With BEEF-vdW, we obtain for BaCu$_3$Si (barium copper silicide) in R3m an average volume per atom of 20.3 A^3/atom.
With HSE03, we obtain for ZrTa intermetallic in P4/nmm an average volume per atom of 20.6 A^3/atom.
Calculations on L10 VIr with PET-MAD-S 1.6 (machine-learned potential) yield an average volume per atom of 13.7 A^3/atom. Measurements on it find a volume of 14.00 Å³/atom (diffraction).
Calculations on CsSc$_2$F$_7$ (cesium scandium fluoride) in Cmmm with DFT-r2SCAN yield an average volume per atom of 14.9 A^3/atom.
Calculations on ordered Hg$_{0.25}$Cd$_{0.75}$S$_{0.5}$Te$_{0.5}$ in P3m1 with SG4 yield an average volume per atom of 29.4 A^3/atom.
With DFT (LDA), we obtain for Nb$_3$Au$_2$ intermetallic in I4/mmm (-2.4% (001) biaxial strain) an average volume per atom of 16.7 A^3/atom. Experimentally, unstrained Nb3Au2 (I4/mmm) has a volume of 17.34 Å³/atom (diffraction).
Calculations on half-Heusler TiPdSn in F-43m with DFT-PBEsol yield an average volume per atom of 19.2 A^3/atom.
Calculations on SrTiPt2Ga in I-4m2 (-1% biaxial strain in the (001) plane) with HISS yield an average volume per atom of 19.8 A^3/atom.